First-principles data

rVV10 gives AlInO2Cl2 (Pmm2) a V/N of 17.5 Å^3/atom.
r2SCAN+rVV10 gives SnPbGe2Te6 (P312) (-0.5% biaxial strain in the (0001) plane) (remark: without LO-TO splitting) an ω_max(Γ) of 272 cm^-1.
WC gives NbAl (Cmmm) a V/N of 16.5 Å^3/atom.
DFT (PBEsol) gives Sr6Pb2SO (Fm-3m) a formation energy from the elements of -1.32 eV per atom.
DFT (PBEsol) gives NaICl2 (C2/c) (+2% biaxial strain in the (001) plane, other dimensions held) (remark: without LO-TO splitting) an ω_max(Γ) of 257 cm^-1.
DFT (r2SCAN) predicts that Cd5STe4 (I-4m2) (remark: without LO-TO splitting) has an ω_max(Γ) of 231 cm^-1.
PET-OMAD-S (machine-learned potential) gives PtSe2 (Fd-3m) a longitudinal sound speed in the polycrystalline material of 2.666 km s⁻¹, a speed of sound (shear waves, polycrystal) of 1.498 km s⁻¹ and an elastic Debye temperature θD of 174.1 K.
MS-B86bl predicts that NbHfTaC3 (Imm2) has a N(E) within ~0.2 eV of EF of 0.285 states/eV per atom.
PET-OMAD-S (machine-learned potential) gives AgPS (Pnma) (+1.2% biaxial strain in the (001) plane) (remark: without LO-TO splitting) an ω_max(Γ) of 504 cm^-1.
DFT (PBEsol) gives Cd3Ag (Cmmm) a N(E) within ~0.2 eV of EF of 0.291 states/eV per atom and an average vF of 11.00 10⁵ m/s.
hybrid DFT (HSE06) gives CoSnCl5F (P1) (at 1 GPa) a calculated band-gap energy of 3.49 eV.
DFT (PBEsol) gives Ba2MgB2O6 (R-3m) a modulus of rigidity (Hill average) of 21.89 GPa, a modulus of elasticity (Hill average) of 61.20 GPa, an elastic constant C11 of 231.0 GPa, an elastic constant C12 of 113.7 GPa and an elastic constant C13 of 48.34 GPa.
hybrid DFT (HSE06) gives Rb2Ga2SiGe (P-6m2) a formation energy from the elements of -0.14 eV per atom.
GW (G0W0@r2SCAN) gives MgAl2S4 (R-3m) a calculated band-gap energy of 3.72 eV. When MgAl2S4 (Pnma) is measured, the band gap is 4.14 eV (single crystal, 300 K, optical energy gap).
MACE-MPA-0 (machine-learned potential) predicts that Ti3HfCN3 (P4mm) has a modulus of rigidity (Hill average) of 172.8 GPa, a modulus of elasticity (Hill average) of 426.7 GPa, an elastic constant C11 of 512.0 GPa, an elastic constant C12 of 182.2 GPa, an elastic constant C13 of 132.9 GPa and an elastic constant C33 of 496.8 GPa.
evGW0@r2SCAN predicts that Li2YAlSeS3 (Pm) (same cell size and shape as Li2YScSeS3) has a calculated band-gap energy of 2.78 eV.